* orthorhombic Cu1 K2 Se4 Ta1 (space group Fddd): DD-r²SCANH with spin-orbit coupling calculated band gap Eg 3.57 eV
* Sr2GaSbO6 (space group I4/m): DFT-HSE06 calculated band gap Eg 3.34 eV [lab value: band gap 3.83 eV (B-site ordered tetragonal double perovskite, powder, 300 K, diffuse reflectance)]